First-principles data

compound, space group, case, theory, remark, result, expt.
C2H6Br5SeTa, #36, -, r2SCAN+D3(BJ), -, lattice constant a 8.459 Å; lattice constant b 12.28 Å; lattice constant c 11.45 Å; density 3.851 g/cm³; mean distance to the nearest neighbour 1.699 Å; shortest distance from C to its first shell of neighbours 1.085 Å, -
La2GaTe, #166, -, HSE06, -, volume 32.6 Å³/atom, -
NpS, #225, "(001)-plane biaxial strain: +2.4%, cell clamped out of plane", HSE12s, "doubtful: the cells may be in different spin or electronic states, so their differences needn't come from the stated change", net moment 2.06 μB/atom, -
In3Ga2Sb5, P4/mmm, -, HSE06, -, density of states within about 0.2 eV of the Fermi level 0.445 states/eV per atom, -
SrPb2Te3, P-3m1, -, GGA-PBEsol, -, volume 34.5 Å³/atom, -
MgHgS2, Cm, -1% biaxial strain in the (001) plane, r²SCAN, -, "energy relative to the unstrained cell 1.010 meV/atom; mean in-plane stress, positive in tension -0.648 GPa", -
beta-Hf, -, -, r²SCAN, -, volume 22.2 Å³/atom, Hf (P63/mmc): volume 22.38 Å³/atom (diffraction)
IrSbTe, P21/c, -, r²SCAN, doubtful: the gap is so narrow that the bands may be crossed or inverted, calculated band gap 0.07 eV, -